Computed values

Within DFT-PBE, TaInCa2O6 in P4/mmm (remark: doubtful) is found to have a directional harmonic mean hole mass ⟨1/mh*⟩⁻¹ of 0.673 m0. SiO2 in P6_222 was studied in PBEsol+D3(BJ) (remark: doubtful), where its directional harmonic mean hole mass ⟨1/mh*⟩⁻¹ equals 2.401 m0. Within PBEsol+D3, ordered MgS0.75Te0.25 in P3m1 is found to have a directional harmonic mean hole mass ⟨1/mh*⟩⁻¹ of 0.459 m0, a modulus of rigidity (Hill average) of 14.35 GPa, a Young's modulus E in the Hill approximation of 39.50 GPa, an elastic stiffness c11 of 76.69 GPa and an elastic stiffness c12 of 45.45 GPa. Within revTPSS, ordered Sn0.25Si0.75O2 in Cmmm (in the unit cell of GeSi3O8) is found to have a directional harmonic mean hole mass ⟨1/mh*⟩⁻¹ of 1.276 m0. Within DFT-PBE, Bi2O3 in R-3c is found to have a directional harmonic mean hole mass ⟨1/mh*⟩⁻¹ of 1.317 m0. Within DFT-r2SCAN, ordered Sc0.6In0.4N in I4/mmm is found to have a directional harmonic mean hole mass ⟨1/mh*⟩⁻¹ of 0.543 m0, a modulus of rigidity (Hill average) of 132.7 GPa, a Young's modulus E in the Hill approximation of 326.3 GPa, an elastic stiffness c11 of 404.1 GPa and an elastic stiffness c12 of 76.68 GPa. Al3B3N5P in P3m1 was studied in DFT-PBE, where its directional harmonic mean hole mass ⟨1/mh*⟩⁻¹ equals 0.510 m0. In4SiGe3O14 in R-3m (-3% uniaxial strain along [1-100], other dimensions held) was studied in DFT-r2SCAN (remark: doubtful), where its directional harmonic mean hole mass ⟨1/mh*⟩⁻¹ equals 1.471 m0. Within DFT-r2SCAN, PbHg2SeTe2 in Imm2 (remark: doubtful) is found to have a directional harmonic mean hole mass ⟨1/mh*⟩⁻¹ of 0.406 m0. Within DFT-PBE, NiMnCs2I6 in P-3m1 (-2.4% [1-100] uniaxial strain) (remark: doubtful) is found to have a directional harmonic mean hole mass ⟨1/mh*⟩⁻¹ of 2.023 m0. Within LAK, calcite CaCO3 in R-3c (+2.25% shear strain between [1-100] and [0001]) (remark: doubtful) is found to have a directional harmonic mean hole mass ⟨1/mh*⟩⁻¹ of 2.648 m0. Within DFT-PBE, BeMgO2 in P3m1 (remark: doubtful) is found to have a directional harmonic mean hole mass ⟨1/mh*⟩⁻¹ of 2.977 m0. Within mBJ, Ga2CdS4 in Fd-3m (-1.2% [001] uniaxial strain) (remark: doubtful) is found to have a directional harmonic mean hole mass ⟨1/mh*⟩⁻¹ of 0.824 m0. Experiment gives unstrained Ga2CdS4 (I-4) a hole mass of 0.59 m_e (single crystal, 10 K, analysis of measured exciton spectra). GaIn2AlAs4 in P-42m (-0.8% [001] uniaxial strain) was studied in DFT-r2SCAN, where its directional harmonic mean hole mass ⟨1/mh*⟩⁻¹ equals 0.124 m0, its strain energy per atom equals 0.352 meV per atom and its uniaxial normal stress (compression negative) equals -0.517 GPa. Within DFT-r2SCAN, BaHI in P4/nmm is found to have a directional harmonic mean hole mass ⟨1/mh*⟩⁻¹ of 0.728 m0. Within PBE+D3(BJ), SnSSe in Cm (remark: doubtful) is found to have a directional harmonic mean hole mass ⟨1/mh*⟩⁻¹ of 0.733 m0. Within GFN1-xTB (tight binding), 8H-SiC in P63mc (+1.5% biaxial strain in the (10-10) plane) is found to have a directional harmonic mean hole mass ⟨1/mh*⟩⁻¹ of 0.936 m0, a strain energy per atom of 7.014 meV per atom and an avg. in-plane stress (+ = tension) of 6.512 GPa. Experimentally, unstrained SiC (phase not stated) has a hole mass of 1 m_e. beta-Si3N4 in P6_3/m (+1.5% (0001) biaxial strain, out-of-plane dimension fixed) was studied in DFT-PBE, where its directional harmonic mean hole mass ⟨1/mh*⟩⁻¹ equals 1.105 m0, its strain energy per atom equals 8.261 meV per atom and its avg. in-plane stress (+ = tension) equals 8.292 GPa. Within DFT-r2SCAN, AgAlSTe in Pmm2 (remark: doubtful) is found to have a directional harmonic mean hole mass ⟨1/mh*⟩⁻¹ of 0.436 m0. ordered Ge0.5Si0.5O2 in F-43m was studied in DFT-r2SCAN (remark: doubtful), where its directional harmonic mean hole mass ⟨1/mh*⟩⁻¹ equals 1.720 m0. Within DFT-PBEsol, FeInO3 in R-3 is found to have a directional harmonic mean hole mass ⟨1/mh*⟩⁻¹ of 1.782 m0 and a maximum site-projected spin moment of 3.952 μB. NbLiO3 in C2/m (-2.25% (010) biaxial strain) was studied in DFT-PBE, where its directional harmonic mean hole mass ⟨1/mh*⟩⁻¹ equals 1.478 m0, its strain energy per atom equals 5.011 meV per atom and its avg. in-plane stress (+ = tension) equals -2.784 GPa. Within DFT-PBE, Pb3STe2 in I4/mmm (+0.8% biaxial strain in the (001) plane) is found to have a directional harmonic mean hole mass ⟨1/mh*⟩⁻¹ of 0.165 m0, a strain energy per atom of 1.366 meV per atom and an avg. in-plane stress (+ = tension) of 0.842 GPa. Within DFT-PBEsol, a nanosheet of BiSbSe3 (+2.4% in-plane biaxial strain) (remark: doubtful) is found to have a directional harmonic mean hole mass ⟨1/mh*⟩⁻¹ of 0.945 m0.